Computed values

## TiZr2SiO8 (C2/m)
optB88-vdW results
computed band gap: 1.46 eV

## orthorhombic ZrTiV2Si8 (C222)
GGA-PBEsol results
computed band gap: 0.00 eV

## rhombohedral indium monotelluride (InTe) (R3m), two-dimensional crystal, thickness 1 layer
DFT-LDA results
computed band gap: 1.48 eV
experiment: InTe (P63/mmc): band gap = 2.1 eV (film, 1 layer, scanning tunnelling spectroscopy)

## monoclinic In2AlPAs2 (Cm), (010)-oriented surface, 6.2 Å slab
RPBE results
computed band gap: 0.55 eV

## Ga5P2As2Sb (Imm2), (100) surface, 8.0 Å film
GGA-PBE results
computed band gap: 0.64 eV

## InGaSe2 (P-3m1), sheet, 1 layer
HSE03 results
computed band gap: 2.26 eV

## hexagonal Na3Bi (P63/mmc), (0001) surface, 9.6 Å film
GGA-PBEsol results
remark: doubtful: the gap is so narrow that the bands may be crossed or inverted
computed band gap: 0.11 eV
experiment: Na3Bi (6-layer polytype, P63/mmc): band gap = 0.07 eV (film, 4 layers, 4.5 K, scanning tunnelling spectroscopy)

## gallium(III) arsenide (GaAs), slab model of the (10-10) surface, roughly 10 Å in thickness, outermost As sites occupied by N
DFT-LDA results
remark: doubtful: the gap is so narrow that the bands may be crossed or inverted
computed band gap: 0.06 eV

## rhombohedral CaMgS2 (R-3m), (10-10)-oriented surface, 5.6 Å slab
HSEsol results
computed band gap: 2.99 eV

## L10 NiPt (P4/mmm)
vdW-DF-cx results
computed band gap: 0.00 eV
experiment: Pt0.5Ni0.5 (alloy, disordered fcc, Fm-3m): band gap = 0 eV (a metal, no gap)

## rhombohedral sodium lutetium sulfide (NaLuS2) (R-3m), (11-20)-oriented surface, 3.9 Å slab
GGA-PBEsol results
computed band gap: 3.03 eV

## α-quartz GeO2 (P3221), (0001) surface, 7.7 Å film
HSE06@PBE results
computed band gap: 4.32 eV
experiment: bulk GeO2 (hexagonal, quartz type, P3121): band gap = 6.6 eV

## bcc molybdenum, (001)-oriented surface, 7.8 Å slab
GGA-PBEsol results
computed band gap: 0.00 eV
experiment: bulk Mo (Im-3m): band gap = 0 eV (a metal, no gap)

## CsCl-type TiFe
GGA-PBE results
computed band gap: 0.00 eV
experiment: band gap = 0 eV (CsCl type, a metal, no gap)

## orthorhombic YScInN3 (Imm2), (010)-oriented surface, 4.7 Å slab
GGA-PBEsol results
computed band gap: 1.47 eV

## Zn5S4Te (I-4m2)
HSEsol results
computed band gap: 2.01 eV

## cubic SnGe (F-43m), (110)-oriented surface, hydrogen-terminated film, 11.0 Å thick
GGA-PBEsol results
computed band gap: 0.32 eV

## KNaSe (F-43m)
r²SCAN results
computed band gap: 2.55 eV

## LaTaO4 (Cmc21), (010) surface, 15.0 Å film
GGA-PBE results
computed band gap: 3.35 eV

## orthorhombic HfSnO4 (Cmmm), (010)-oriented surface, 13.8 Å slab
GGA-PBE results
computed band gap: 1.69 eV

## aluminum arsenide (AlAs), slab model of the (110) surface, roughly 14 Å in thickness, outermost As sites occupied by Sb
GGA-PBE results
computed band gap: 0.39 eV

## Ge2STe (Cm), (010) surface, 4.0 Å film
HSE results
computed band gap: 1.71 eV

## tetragonal ZnCdTe2 (P4/mmm)
GGA-PBE results
computed band gap: 0.00 eV

## monoclinic Bi2TeSe2 (C2/m), two-dimensional crystal, thickness 1 layer
HSE results
computed band gap: 1.37 eV
experiment: bulk Bi2TeSe2 (alloy, R-3m): band gap = 0.25 eV (ARPES at 10-80 K)